Computed values

| Formula | Symmetry | experiment | Method | Volume [Å³/atom] |
|---|---|---|---|---|
| MoAlSi | No. 107 | - | r2SCAN meta-GGA | 14.3 |
| HfNiSn half-Heusler | - | volume = 18.77 Å³/atom (diffraction) | r2SCAN meta-GGA | 18.7 |
| TaMn6RuAs2 | P4mm | - | r2SCAN meta-GGA | 14.7 |
| SrCaNi | No. 63 | - | r2SCAN meta-GGA | 32.0 |
| Mg8Cd8Sn16P31N | No. 1 | - | HSEsol | 24.2 |
| ZrMo2O8 | No. 126 | ZrMo2O8 (C2/c): volume = 13.00 Å³/atom (diffraction) | r2SCAN meta-GGA | 15.0 |
| In2AlP3 | No. 119 | - | r2SCAN meta-GGA | 23.9 |
| Pd2Cu | No. 164 | - | revTPSS | 13.6 |
| TiRuIrGa | No. 216 | - | r2SCAN meta-GGA | 14.0 |
| ZrTaS4 | Pmc21 | - | rev-vdW-DF2 | 21.0 |
| LiB6C | No. 38 | - | r2SCAN meta-GGA | 7.6 |
| Ca2Ir | No. 225 | - | r2SCAN+rVV10 | 26.2 |